{"formula": "Na2AgCr2O8", "sg": "P21/c", "xc": "r2SCAN+U", "volume [Å^3/atom]": 15}
{"formula": "LaW4N5", "sg": "P4/mmm", "xc": "r2SCAN", "density [g cm⁻³]": 12.59, "cohesive energy Ec [eV per atom]": 6.82, "electronic density of states at the Fermi level N(EF) [per eV per atom]": 0.204}
{"formula": "Mn3FeV2F12", "sg": "P-1", "xc": "r2SCAN+U", "density [g cm⁻³]": 4.02, "energy relative to the most stable decomposition products [meV per atom]": 11}
{"formula": "YMnGe", "sg": "P4/nmm", "xc": "r2SCAN", "total magnetic moment per atom [μB per atom]": 0.0}
{"formula": "BiMoO4", "sg": "I-4m2", "xc": "r2SCAN+rVV10", "remark": "the magnetic order is undecided", "largest atomic magnetic moment [μ_B]": 0.48, "magnetization [T]": 0.00, "magnitude of the spin polarization at the Fermi level [%]": 0.00, "energy of the lowest non-ferromagnetic order relative to the ferromagnetic state [meV per magnetic atom]": 0.0}
{"formula": "Na3LaOs2Si2O12", "sg": "Pn-3", "xc": "HSE06", "computed band gap [eV]": 2.1}
{"formula": "FeBSe3", "sg": "R-3", "xc": "r2SCAN+rVV10", "remark": "the magnetic order is undecided", "total magnetic moment per atom [μB per atom]": 0.0}
{"formula": "Bi2O3", "sg": "Cmcm", "xc": "r2SCAN", "volume [Å^3/atom]": 15, "experiment": "Bi2O3 (P-421c): volume 16.88 Å³/atom (diffraction)"}